Simulation summary

LN-type zinc metastannate; DD-RSH-CAM with spin-orbit coupling; calculated E_gap 4.44 eV [measured: band gap 3.4 eV]
Cs24Pr8BiSb15O48 (space group P3m1); HSE06 (remark: 4f levels left out); calculated E_gap 3.91 eV
K₂Ti₄O₉ (potassium tetratitanate) (space group C2/m); HSE06; calculated E_gap 4.92 eV [measured: band gap 3.54 eV (optical absorption edge)]
CrAl₁₅Zn₈O₃₂ (space group R3̄m); r²SCANh; calculated E_gap 5.04 eV
Ga₅As₃Te₃ (space group Pc); HSE06; calculated E_gap 0.59 eV
Sn₂Pd₃Sb (space group Cmcm); r²SCAN+rVV10; calculated E_gap 0.00 eV
Ca10Rh4O (space group P-1), no spin; r2SCAN; calculated E_gap 0.00 eV
Ta₂BaNa₂O₇ (space group I4/mmm); r²SCAN+rVV10; calculated E_gap 2.55 eV